DFT results

Task: estimate the DFT-r2SCAN result for monoclinic NbCuBr2F in P2/m, no. 10.
Answer: volume 20.6 Å³ per atom

Q: What does DFT-PBEsol give for Sc4AlInN6 in C2/m (+1% uniaxial strain along [010])?
A: The volume is 11.0 Å³ per atom.

Task: estimate the DFT-PBEsol result for orthorhombic In2GaN3 (indium gallium nitride) in Cmc21, no. 36.
Answer: volume 14.0 Å³ per atom

Task: estimate the PBE+D3(BJ) result for InTaCl8 in P2.
Answer: volume 27.6 Å³ per atom

Task: estimate the TPSS result for rhombohedral Ce-Ti compound CeTi in R-3m, no. 166.
Answer: volume 21.4 Å³ per atom

Q: What does DFT-PBE give for Ag2Cu3InSn2 in Pm?
A: The volume is 18.7 Å³ per atom.

Task: estimate the DFT-r2SCAN result for orthorhombic Pd5NiGe3 (palladium nickel germanide) in Amm2, no. 38.
Answer: volume 14.6 Å³ per atom

Q: What does DFT-PBE give for tetragonal Fe-Ni-Co-Ga compound Fe3Ni2Co3Ga2 in P4mm, no. 99?
A: The volume is 11.8 Å³ per atom.

Task: estimate the PBE+D3(BJ) result for zincblende MgSe.
Answer: volume 25.8 Å³ per atom

Task: estimate the MACE-MPA-0 (machine-learned potential) result for Zr2Al3C4 in P63/mmc (+1% uniaxial strain along [11-20]).
Answer: volume 12.1 Å³ per atom

Q: What does DFT-PBE give for tetragonal CdZnS2 (cadmium zinc sulfide) in P-4m2, no. 115?
A: The volume is 23.0 Å³ per atom.

Q: What does PBE+D3(BJ) give for monoclinic InAl3P2As2 in Pm, no. 6?
A: The volume is 22.8 Å³ per atom.

Task: estimate the PET-OMat-S (machine-learned potential) result for trigonal GeSi7 in P3m1, no. 156.
Answer: volume 20.8 Å³ per atom

Task: estimate the SevenNet-0 (machine-learned potential) result for HP3-SiS2.
Answer: volume 23.2 Å³ per atom
As measured, SiS2 (I-42d) has a volume of 21.34 Å³/atom (diffraction).

Q: What does PET-OMat-S (machine-learned potential) give for beta-quartz GeO2 in P6222 (at 9 GPa)?
A: The volume is 15.2 Å³ per atom.
In the lab, GeO2 (P42/mnm) at ambient pressure shows a volume of 9.26 Å³/atom (diffraction).

Task: estimate the BKS (force field) result for tetragonal SiO2 in I41/amd, no. 141 (4 GPa).
Answer: volume 8.1 Å³ per atom
When SiO2 (P3121) at ambient pressure is measured, the volume is 12.58 Å³/atom (diffraction).

Q: What does DFT-PBE give for TiWO5 in Pmm2?
A: The volume is 13.5 Å³ per atom.

Task: estimate the MACE-MPA-0 (machine-learned potential) result for monoclinic W3MoSi8 (tungsten molybdenum silicide) in C2/m, no. 12 (ε_biax = +3% in the (001) plane).
Answer: volume 14.1 Å³ per atom

Q: What does DFT-PBE give for orthorhombic MgMn2Se3 (magnesium manganese selenide) in Cmcm, no. 63?
A: The volume is 19.9 Å³ per atom.

Task: estimate the PET-MAD-S 1.6+D3(BJ) (machine-learned potential) result for trigonal WMoSSe3 in P3m1, no. 156 (ε_biax = -2.25% in the (0001) plane).
Answer: volume 19.2 Å³ per atom

Q: What does PET-OMAD-S (machine-learned potential) give for rhombohedral YSc2Al2N5 (yttrium scandium aluminum nitride) in R3m, no. 160 (ordered, space group R3m, 10% unlike pairs)?
A: The volume is 10.6 Å³ per atom.

Task: estimate the PBE+U result for rhombohedral Ag3Ti3CrO8 (silver titanium chromium oxide) in R-3m, no. 166.
Answer: volume 14.7 Å³ per atom

Q: What does PBE+D3(BJ) give for monoclinic SnCdO2 (tin cadmium oxide) in P21/m, no. 11?
A: The volume is 17.1 Å³ per atom.

Task: estimate the SevenNet-l3i5 (machine-learned potential) result for hexagonal Fe2STe in P-6m2, no. 187 (remark: doubtful: it relaxed to a cell whose proportions differ from the given one's by over 8%).
Answer: volume 16.6 Å³ per atom

Q: What does DFT-PBE give for orthorhombic RuIr2NbO8 (ruthenium iridium niobium oxide) in Cmm2, no. 35 (uniaxial strain ε = +1.6% along [001])?
A: The volume is 11.2 Å³ per atom.

Q: What does SevenNet-0 (machine-learned potential) give for orthorhombic LaAlO3 (lanthanum aluminum oxide) in Imma, no. 74 (4 GPa)?
A: The volume is 10.9 Å³ per atom.
Experiment gives LaAlO3 (Pm-3m) at ambient pressure a volume of 11.08 Å³/atom (diffraction).

Task: estimate the DFT-PBE result for monoclinic In4Ga3AlN8 (indium gallium aluminum nitride) in Pm, no. 6 (ε_biax = -2% in the (001) plane).
Answer: volume 13.3 Å³ per atom

Q: What does DFT-PBEsol give for tetragonal RbScRu2O6 (rubidium scandium ruthenium oxide) in I-42m, no. 121?
A: The volume is 11.5 Å³ per atom.

Q: What does DFT-r2SCAN give for rhombohedral Ta2Nb3N5 (tantalum niobium nitride) in R-3m, no. 166?
A: The volume is 10.9 Å³ per atom.

Q: What does DFT-PBEsol give for monoclinic YSc4InN6 (yttrium scandium indium nitride) in C2/m, no. 12?
A: The volume is 12.0 Å³ per atom.

Q: What does PET-OMat-S (machine-learned potential) give for monoclinic Pb6S3SeTe2 in P2/m, no. 10 (ε_biax = -1.5% in the (001) plane)?
A: The volume is 30.0 Å³ per atom.

Task: estimate the DFT-PBEsol result for trigonal TaNbP2 (tantalum niobium phosphide) in P3m1, no. 156.
Answer: volume 18.8 Å³ per atom